With r2SCAN, we obtain for LaCo (space group R-3m) a formation energy of 0.19 eV/atom.

With PBE0, we obtain for CdZrF₆ (space group Fm-3m) a formation energy of -3.37 eV/atom.

With r²SCAN+U, we obtain for Na₂CrReO₆ (space group Fm-3m) a volume of 11.0 Å³/atom.

With r²SCAN+U, we obtain for KCoO₂ (space group P4₁2₁2) a computed least direct gap of 1.74 eV.

With r²SCANh, we obtain for CaCu₂S₂ (space group P-3m1) a magnetic moment of 0.00 μB/atom.

Calculations on KPd5As3 (space group Cmcm) with r2SCAN yield a magnetic moment of 0.00 μB/atom.

Calculations on CsI₂Br (space group Pnma) with r²SCAN+rVV10 yield a volume of 42.5 Å³/atom.

With r2SCAN, we obtain for ThPuTe₂ (space group Fm-3m) a volume of 28.3 Å³/atom.

Calculations on SrSiO₃ (space group Cm) with PBE yield an energy above competing phases of 39 meV/atom.

With HSE06, we obtain for HgTe (space group P2/c) a computed band gap of 1.03 eV. As measured, HgTe (phase not stated) has a band gap of 0.0 eV (zero-gap material).

Calculations on Th2Ni2In (space group P4/mbm) with r2SCAN yield a magnetic moment of 0.00 μB/atom.

With PBE, we obtain for K₂CrS₂ (space group Cmc2₁) a magnetic moment of 0.00 μB/atom.

With r2SCAN, we obtain for Hf₂Ni₂Be₁₅ (space group R-3m) a formation energy of -0.30 eV/atom.

With r2SCAN, we obtain for Rb₂Zr₄O₉ (space group R3m) a density of 4.84 g/cm³ and a cohesive energy of 6.60 eV/atom.

With r²SCAN+rVV10, we obtain for Pb₂CdWO₆ (space group Pmn2₁) a formation energy of -1.79 eV/atom.

With r2SCAN, we obtain for CsFePdF6 (space group Imma) a computed band gap of 0.94 eV.

With r²SCAN+rVV10, we obtain for NbMo₃Be₃ (space group P-6m2) a formation energy of -0.03 eV/atom.

Calculations on Mn₂Co₂RhSb (space group P-3m1) (transition: Curie) with r²SCAN linear response yield a Curie-Weiss temperature by linear response of 1044 K, a magnon bandwidth by linear response of 611 meV and a spin-wave stiffness by linear response of 496 meV Å².

Calculations on AgVCl₆ (space group P4₂/m) with r²SCAN+rVV10 yield a density of 3.35 g/cm³, an energy above competing phases of 25 meV/atom and a cohesive energy of 3.11 eV/atom.

With r2SCAN, we obtain for ScPdZn (space group Cmcm) a bulk modulus of 114 GPa.

With r²SCAN+rVV10, we obtain for GaBr (space group Cmcm) a volume of 26.4 Å³/atom.

Calculations on montroydite (HgO) with r²SCAN+rVV10 yield a bulk modulus of 52 GPa. Experimentally, it has a bulk modulus of 44 GPa (powder, high-pressure X-ray diffraction).

Calculations on Ba₃Fe₂O₇ (space group Cmce) with HSE06 yield a magnetic moment of 0.00 μB/atom.

Calculations on Si(NH₃)H₃I (space group R3m) with r²SCAN+D4 yield a volume of 20.1 Å³/atom.

With PBE, we obtain for Sr3Al2Si2 (space group Immm) a volume of 28.0 Å³/atom. Measurements on Sr3Al2Si2 (Immm) find a volume of 26.64 Å³/atom (diffraction).

Calculations on delta-ZrH₂ (space group Fm-3m) with r2SCAN yield a volume of 9.2 Å³/atom. In the lab, ZrH2 (I4/mmm) shows a volume of 9.09 Å³/atom (diffraction).

With r²SCAN+rVV10, we obtain for CoFeS2 (space group Pccm) a largest atomic moment of 2.91 μB, a magnetisation of 0.00 T and a size of the spin polarisation at Fermi level of 0.0 %.

With r2SCAN, we obtain for Li2CuO2 (space group C2/m) a density of 3.96 g/cm³ and an energy above competing phases of 31 meV/atom. Experimentally, Li2CuO2 (Immm) has a density of 3.68 g/cm³ (single crystal, X-ray diffraction).

Calculations on AlBS₃ (space group C2/m) with HSE06 yield a computed least direct gap of 2.25 eV.

With r²SCAN+rVV10, we obtain for RbErS₂ (space group R-3m) a volume of 26.3 Å³/atom. When RbErS2 (R-3m) is measured, the volume is 26.67 Å³/atom (293 K, diffraction).

With r²SCAN+rVV10, we obtain for NaAg₃I₄ (space group P-43m) a volume of 36.5 Å³/atom.

Calculations on AgNiFeF₆ (space group P4₂/mmc) with r²SCAN+U yield a largest atomic moment of 4.05 μB, a magnetisation of 0.00 T and a lead of parallel spins over the best other order of -111.6 meV per magnetic atom.